First-principles data

With r²SCAN, we obtain for HP3-SiS2 a CBM effective mass of 0.53 m₀.
Calculations on KCaBi in Pnma with r²SCAN yield a calculated density of 4.20 g/cm^3, a decomposition energy ΔEd (compound minus competing phases) of -64 meV/atom and a cohesive energy (E_coh) of 2.62 eV atom⁻¹.
With r²SCAN, we obtain for Pt2MgLi in Fm-3m a calculated density of 12.41 g/cm^3, a decomposition energy ΔEd (compound minus competing phases) of 48 meV/atom, a cohesive energy (E_coh) of 4.39 eV atom⁻¹ and a total DOS at the Fermi energy of 0.25 per eV per atom.
Calculations on CuLi2Sb in F-43m (temperature: 300) with Boltzmann equation in PET-OMAD (on a structure that the potential relaxed and DFT didn't) yield an orientationally averaged κph at T = 300 K from the BTE with MLIP force constants of 3.10 W/(m·K), a highest principal lattice thermal conductivity at 300 K from the Peierls–Boltzmann equation with a machine-learned force field of 3.10 W/(m·K), a lowest principal lattice thermal conductivity (LTC) at 300 K from a phonon BTE calculation with a machine learning potential (MLP) of 3.10 W/(m·K), a ratio of maximum to minimum directional lattice thermal conductivity at 300 K from the Boltzmann transport equation with a machine learning interatomic potential of 1.00, a MLIP-BTE average κ_lat at 300 K with no isotope scattering of 3.10 W/(m·K) and an average fractional linewidth Γ/ω at T = 300 K from the phonon BTE with an ML potential of 3.9 %.
Calculations on Rh2HfAl in Fm-3m with r²SCAN yield a ⟨ε2^inter⟩ (λ = 800–2500 nm) of 13.2, a volume-normalized absorption cross-section of a small spherical particle in water, averaged over λ = 700–1350 nm of 6.5 μm² per μm³ and a volume-normalized absorption cross-section of a small spherical particle in water, averaged over λ = 400–700 nm of 12.6 μm² per μm³.
Calculations on KSbSe2 in C2/c with r2SCAN+rVV10 yield a volume per atom of 32.1 Å^3/atom. Experiment gives KSbSe2 (P-1) a volume of 30.48 Å³/atom (diffraction).
Calculations on NiTiNa2H6 in P4mm with r2SCAN+rVV10 yield a magnetization M of 0.00 μ_B/atom.
Calculations on YTlGe2O7 in C2 with HSE yield a formation energy of -1.96 eV atom⁻¹.
With a learned potential, harmonic, on a structure that the potential relaxed and DFT didn't, we obtain for WO7Se2 in P1 a lowest Γ-point optical phonon frequency from a machine-learned potential (negative if imaginary) of 71 cm-1, a maximum phonon frequency at Γ from a machine-learned interatomic potential (no NAC) of 983 cm-1, a lowest phonon frequency at cell-doubling wavevectors from a machine-learning potential (negative if imaginary) of -32 cm-1, a frequency of the most unstable phonon mode with a machine-learned interatomic potential (negative, or 0 if all modes are stable) of -32 cm-1 and a phonon ω_max (MLIP) of 1050 cm-1.
With HSE, we obtain for Hg2SiSe4 in I-4 a calculated min. direct gap of 1.73 eV and a calculated Eg (with SOC) of 1.60 eV.
Calculations on BiK2CsF6 in Pmmm with r2SCAN with spin-orbit coupling yield a r²SCAN spin-splitting energy ΔE at the VBM of 0.000 meV, a Rashba parameter at the VBM (r2SCAN) of 0.00 eV Å, a CBM spin splitting (r2SCAN) of 0.000 meV, a Rashba parameter at the conduction band minimum (r2SCAN) of 0.00 eV Å and a valley splitting at the valence band maximum (r2SCAN) of 0.000 meV.
With GGA-PBEsol, we obtain for CdBa in Pm-3m an electrical resistivity at 300 K of 23.0 micro-ohm cm.
With HSE, we obtain for Zn3Li3Sb2As in Imm2 a magnetization M of 0.00 μ_B/atom.
Calculations on Re2Sc in P63/mmc with r2SCAN+rVV10 yield a max. plasma freq. of 4.85 eV and a plasma frequency anisotropy ωp,max/ωp,mid of 1.2.
Calculations on CaNa2GeO4 in P213 with r²SCAN (remark: without LO-TO splitting) yield a highest optical phonon frequency at Γ of 843 cm-1.
Calculations on IrLiS2 in R-3m with r2SCAN+rVV10 yield a magnetization M of 0.00 μ_B/atom.